Within a Pourbaix diagram (r2SCAN+U, with tabulated energies of ions and oxides), rhombohedral CdNi₂TeO₆ (space group R3, no. 146) is found to have a max. dissolved or volatilized atom fraction (O and H not counted, pH 14, E = 0.6 to 1.5 V) of 50 % and a volume ratio of oxygen-containing solid products to the parent phase at its least stable potential between 0.6 and 1.5 V at pH 14 of 0.8.
Within a Pourbaix diagram (r2SCAN, with tabulated energies of ions and oxides), cubic strontium copper manganese oxide SrCu₃Mn₄O₁₂ (space group Im3̄, no. 204) is found to have a max. dissolved or volatilized atom fraction (O and H not counted, pH 14, E = 0.6 to 1.5 V) of 100 %, a volume ratio of oxygen-containing solid products to the parent phase at its least stable potential between 0.6 and 1.5 V at pH 14 of 0.0 and a worst-case Pourbaix instability (pH = 14, E = 0.6 to 1.5 V) of 0.14 eV per atom.
Within a Pourbaix diagram (r2SCAN+U, with tabulated energies of ions and oxides), Ni4Ta2O9 (space group Pbcn) is found to have a max. dissolved or volatilized atom fraction (O and H not counted, pH 14, E = 0.6 to 1.5 V) of 50 %, a volume ratio of oxygen-containing solid products to the parent phase at its least stable potential between 0.6 and 1.5 V at pH 14 of 0.8 and a worst-case Pourbaix instability (pH = 14, E = 0.6 to 1.5 V) of 0.10 eV per atom.
A-site-ordered perovskite BiCu₃Mn₄O₁₂ was studied in a Pourbaix diagram (r2SCAN, with tabulated energies of ions and oxides), where its max. dissolved or volatilized atom fraction (O and H not counted, pH 14, E = 0.6 to 1.5 V) equals 100 %, its volume ratio of oxygen-containing solid products to the parent phase at its least stable potential between 0.6 and 1.5 V at pH 14 equals 0.2 and its worst-case Pourbaix instability (pH = 14, E = 0.6 to 1.5 V) equals 0.16 eV per atom.
Within a Pourbaix diagram (r2SCAN+U, with tabulated energies of ions and oxides), CdCo2O4 (space group Fd-3m) is found to have a max. dissolved or volatilized atom fraction (O and H not counted, pH 14, E = 0.6 to 1.5 V) of 100 %, a volume ratio of oxygen-containing solid products to the parent phase at its least stable potential between 0.6 and 1.5 V at pH 14 of 0.0 and a worst-case Pourbaix instability (pH = 14, E = 0.6 to 1.5 V) of 0.05 eV per atom.